When ZnS (P63mc) is measured, the bulk modulus is 80 GPa (energy-dispersive x-ray diffraction in a diamond anvil cell). With Stillinger-Weber (force field), we obtain for wurtzite ZnS (space group P6₃mc, #186) a bulk modulus K of 80 GPa.
Experimentally, Ru (P63/mmc) has a bulk modulus of 320.8 GPa (hcp). With GGA-PBEsol, we obtain for Ru a bulk modulus K of 350 GPa.
With GGA-PBE, we obtain for orthorhombic Ga₃As₂Sb (space group Imm2, #44) (using the In₃As₂Sb cell parameters) a bulk modulus K of 16 GPa.
When LaAlO3 (R-3c) is measured, the bulk modulus is 195.8 GPa (average of Carpenter et al.'s measured elastic constants). Calculations on cubic LaAlO₃ with r²SCAN yield a bulk modulus K of 212 GPa.
With GGA-PBE, we obtain for LaPdAl3 (space group I4mm) a bulk modulus K of 85 GPa.
Calculations on Sr2ZrNbO6 (space group P4/mmm) with SevenNet-l3i5 (machine-learned potential) yield a bulk modulus K of 155 GPa.
Calculations on monoclinic Fe₃CoNi₂ (space group C2/m, #12) with SevenNet-0 (machine-learned potential) yield a bulk modulus K of 145 GPa.
Calculations on cubic LiPt₇ (space group Fm3̄m, #225) with GGA-PBEsol yield a bulk modulus K of 256 GPa.
Experiment gives InN (Fm-3m) a bulk modulus of 163 GPa (rock-salt, high-pressure phase, zero-pressure value, energy-dispersive XRD). Calculations on rock-salt InN (space group Fm-3m) with GGA-PBEsol yield a bulk modulus K of 181 GPa.
With PBE+D3(BJ), we obtain for trigonal ordered AlSe₀.₆₂₅S₀.₃₇₅ (space group P3m1, #156) a bulk modulus K of 32 GPa.
With PET-OMat-S (machine-learned potential), we obtain for VTaTiC3 (space group P3m1) a bulk modulus K of 275 GPa.
With GGA-PBEsol, we obtain for AuZn3 (space group Pm-3m) a bulk modulus K of 118 GPa.